InGe2SbSe5 in P3m1 by rev-vdW-DF2 => formation energy -0.33 eV atom⁻¹
InGaSe3 in R-3 by PBEsol (remark: doubtful) => density of states within about 0.2 eV of the Fermi energy 0.035 states/eV per atom
AlNi in P4/mmm, on the lattice of AlCu by PBEsol => density of states within about 0.2 eV of the Fermi energy 0.502 states/eV per atom, avg. Fermi velocity v_F 6.309 10⁵ m/s, isotropic shear modulus μ (Hill approximation) 53.37 GPa, Young's modulus (Voigt–Reuss–Hill average) 137.5 GPa, C11 177.1 GPa, C12 69.42 GPa [experiment: unstrained AlNi (B2, Pm-3m): shear modulus 71.5 GPa (298 K), Young's modulus 206 GPa]
LiCdMnF6 in C2/c by PBE+U => average volume per atom 12.8 Å³/atom
Ti3C2Ge in P63/mmc, +0.8% isotropic strain within the (0001) plane by PBEsol (remark: doubtful: the average over energy may be far from the value at the Fermi level itself, and can even change the other way) => density of states within about 0.4 eV of the Fermi energy 0.310 states/eV per atom
Cd3HgTe4 in Cm, -1.5% isotropic strain within the (010) plane by PBEsol => calculated minimum direct band gap 0.226 eV [experiment: Cd0.75Hg0.25Te (alloy, F-43m): optical gap 1.15 eV (film, electrodeposited as x = 0.72, annealed at 300 C with Hg loss, optical absorption)]
WTiAl10 in P312, uniaxial strain ε = -3% along [0001] by PBE => calculated band-gap energy 0.00 eV
BaCl2 (barium chloride) in P-62m, uniaxial strain ε = -1% along [0001] by PBEsol => average lateral strain 0.290 %
BaCuP in P63/mmc by vdW-DF => calculated band-gap energy 0.00 eV
Ti4Fe2O in C2/m by PBE (remark: doubtful) => average volume per atom 13.3 Å³/atom [experiment: Ti4Fe2O (Fd-3m): volume 12.82 Å³/atom (diffraction)]
Cd2SSe in P3m1, +2.25% isotropic strain within the (0001) plane by GW (G₀W₀@PBE) => calculated minimum direct band gap 1.531 eV
Be4SeS3 in P-43m by PBEsol => calculated minimum direct band gap 2.433 eV
NaRb3H4 in Pmmm, uniaxial strain ε = -0.5% along [010] by PBE => longest Rb bond length in the first coordination shell 3.096 Å, average lateral strain 0.084 %
Ta2W2Mo in Fmm2, uniaxial strain ε = -0.8% along [001] by MACE-MPA-0 (machine-learned potential) => strain energy E_s 0.862 meV atom⁻¹, uniaxial stress (tension positive) -2.054 GPa
ZrSnS4, two-dimensional crystal, strained -0.5% along both in-plane axes by WC => VBM depth below vacuum 6.48 eV
ferroelectric LiNbO3 in R3c, +2.4% uniaxial strain along [0001] by PBE => average volume per atom 11.0 Å³/atom [experiment: unstrained LiNbO3 (R3c): volume 10.55 Å³/atom (diffraction)]
CsSr2AsI2 in P-6m2 by GW (G₀W₀@PBE) => calculated minimum direct band gap 1.284 eV
ZrNF in F-43m by GW (G₀W₀@LDA) => calculated minimum direct band gap 5.206 eV
ScTi3C4 in Cmmm, +3% isotropic strain within the (010) plane by TPSS => density of states within about 0.2 eV of the Fermi energy 0.273 states/eV per atom
CdSeO4 (cadmium selenate) in Cmcm by PBE (remark: without LO-TO splitting) => highest optical phonon frequency at Γ 873 cm-1
B2 YZn in Pm-3m by PBEsol => density 5.868 g/cm3, mean nearest-neighbour distance 3.049 Å, cell parameter a 3.521 Å, average Y-site bond length (8 nearest neighbors) 3.049 Å [experiment: a = 3.56 Å (diffraction)]
baddeleyite (zirconium dioxide), at p = 7.5 GPa by LDA (VWN) (remark: doubtful: it includes the strain energy of another functional's geometry) => enthalpy difference with respect to the P42/nmc structure 5.360 meV atom⁻¹
HgZnS2 in P3m1 by r2SCAN => average volume per atom 22.6 Å³/atom
Hg2Zn2S3Se in P3m1 by r2SCAN (remark: doubtful: the gap is so narrow that the bands may be inverted) => electron effective mass 0.06 m_0